DFT results

Compound; Symmetry; Case; expt.; Theory; Remark; Result
tetragonal GaSc4N5; I4/m; -; -; DFT-r2SCAN; -; lowest Γ-point phonon frequency excluding acoustic modes (imaginary reported as negative) 85.59 cm^-1
cubic discandium carbide; Fd-3m; -; -; DFT-PBEsol; -; formation energy -0.49 eV/atom
K2NaLiS2; P-4m2; -; -; DFT-PBEsol; -; static dielectric constant ε_0 9.8
RbSrIrH6; F-43m; on the lattice of CsSrIrH6; -; DFT-PBEsol; -; static dielectric constant ε_0 11.9
orthorhombic BaSeS; Cmcm; -; -; rev-vdW-DF2; -; formation energy -1.49 eV/atom
cubic KLiGeCl6; F-43m; -; -; DFT-r2SCAN; -; calculated minimum direct energy gap 2.253 eV
orthorhombic ZrSiSb2; Amm2; -; -; MS-PBEl; doubtful: it includes the strain energy of another functional's geometry; formation energy -0.40 eV/atom
monoclinic ZnSnSSe; Cm; -; -; DFT-PBEsol; -; mean distance between the Zn site and its first-shell neighbors 2.565 Å
rhombohedral RbMgZnBO3Br2; R3; on the lattice of KMgZnBO3Br2; -; SevenNet-l3i5 (machine-learned potential); without LO-TO splitting; ω_max(Γ) 1215 cm^-1
cubic ErPdBi; F-43m; -; a = 6.595 Å (300 K, powder X-ray diffraction); DFT-PBEsol; -; "crystallographic density D_x 10.94 g/cc; mean nearest-neighbour distance 2.876 Å; lattice constant a 6.642 Å; average distance from the Er site to its 4 nearest neighbors 2.876 Å"
MoPd6Zn; P4/mmm; -; -; DFT-HSE06; -; "average DOS within approximately ±0.2 eV of the Fermi level 0.232 states/eV per atom; Voigt–Reuss–Hill shear modulus 85.34 GPa; isotropic Young's modulus in the Voigt–Reuss–Hill (VRH) scheme 222.3 GPa; elastic stiffness c11 277.0 GPa; elastic stiffness c12 152.3 GPa; elastic stiffness c13 144.0 GPa"
cubic CsAg3Br4; Pm-3m; -; -; DFT-r2SCAN; -; formation energy -0.67 eV/atom